| Compound | Symmetry | System | Functional | Volume [Å³/atom] | lab value |
|---|---|---|---|---|---|
| LiPd2Hf | Fm-3m | - | PET-OMAD-S (machine-learned potential) | 15.6 | - |
| VNbB | P3m1 | - | PET-OMAD-S (machine-learned potential) | 12.8 | - |
| w-BN | P63mc | -1.6% biaxial strain in the (11-20) plane | GFN1-xTB (tight binding) | 5.7 | unstrained BN (F-43m): volume = 5.91 Å³/atom (diffraction) |
| InScN2 | R-3m | - | DFT (PBE) | 12.3 | - |
| AlBNAs | R3m | -2% isotropic strain within the (0001) plane | DFT (PBEsol) | 12.0 | - |
| Re3Ta2 | R-3m | - | PBE+rVV10L | 16.0 | - |
| zincblende CdTe | - | - | bond-order (force field) | 34.1 | volume = 34.01 Å³/atom (diffraction) |
| Sn3In | I4/mmm | - | PET-OMat-S (machine-learned potential) | 27.8 | - |
| Al6Ru | R-3 | - | PET-MAD-S 1.6 (machine-learned potential) | 14.6 | - |
| fcc Pd | - | +2.25% isotropic strain within the (001) plane | PET-MAD-S 1.6 (machine-learned potential) | 15.0 | unstrained Pd (Fm-3m): volume = 14.71 Å³/atom (diffraction) |
| δ-CuTi | - | - | DFT-LDA | 13.2 | volume = 14.08 Å³/atom (diffraction) |
| AlTi2N MAX phase | - | -1% isotropic strain within the (0001) plane | BLYP | 13.6 | - |
| B3 BeSe | - | -1.5% isotropic strain within the (001) plane | GFN1-xTB (tight binding) | 16.7 | - |
| half-Heusler ZnLiP | - | under 12 GPa | DFT (r2SCAN) | 13.6 | ZnLiP (F-43m) at ambient pressure: volume = 16.08 Å³/atom (diffraction) |
| Ga4SbP3 | P-43m | - | DFT-LDA | 21.6 | - |
| Sb2AlP3 | I-4m2 | - | DFT (PBEsol) | 24.8 | - |
| γ-MoC | P-6m2 | at 5 GPa | DFT (PBE) | 10.2 | - |
| δ-WN | - | - | DFT-LDA | 9.9 | volume = 10.23 Å³/atom (diffraction) |
| MoTaN2 | P-6m2 | - | DFT (PBEsol) | 10.3 | - |
| NaAlGe | P4/nmm | - | DFT (PBEsol) | 21.1 | volume = 21.46 Å³/atom (diffraction) |
| antifluorite Rb2Se | - | under 2 GPa | DFT (r2SCAN) | 39.1 | Rb2Se (Fm-3m) at ambient pressure: volume = 42.97 Å³/atom (diffraction) |
| wurtzite BP | - | - | GFN1-xTB (tight binding) | 12.0 | BP (F-43m): volume = 11.68 Å³/atom (diffraction) |
| Sc4Cu3Au | Im-3m | - | DFT (PBEsol) | 17.2 | - |
| AlBN2 | P3m1 | -0.75% uniaxial strain along [1-100] | DFT (PBE) | 8.3 | - |
| Cu | Fm-3m | +0.8% isotropic strain within the (001) plane | EAM (force field) | 12.1 | unstrained Cu (Fm-3m): volume = 11.81 Å³/atom (diffraction) |
| InGa2P3 | P3m1 | - | PET-MAD-S 1.6 (machine-learned potential) | 22.0 | - |
| geikielite (TiMgO3) | - | under 2.5 GPa | PET-OMAD-S (machine-learned potential) | 10.0 | TiMgO3 (R-3) at ambient pressure: volume = 10.25 Å³/atom (diffraction) |
| NbTaV2C4 | P4/mmm | - | MACE-MPA-0 (machine-learned potential) | 10.2 | - |
| NbTaTiC3 | I4mm | - | MACE-MPA-0 (machine-learned potential) | 10.9 | - |
| Li2O | Fm-3m | under 2.5 GPa | DFT (PBE) | 8.2 | Li2O (Fm-3m) at ambient pressure: volume = 8.19 Å³/atom (diffraction) |
| AlB2-type ScB2 | - | +0.8% isotropic strain within the (10-10) plane | DFT (PBEsol) | 10.0 | unstrained ScB2 (P6/mmm): volume = 10.08 Å³/atom (diffraction) |
| AlAg | P213 | - | DFT (r2SCAN) | 16.6 | AlAg (R-3m): volume = 17.18 Å³/atom (diffraction) |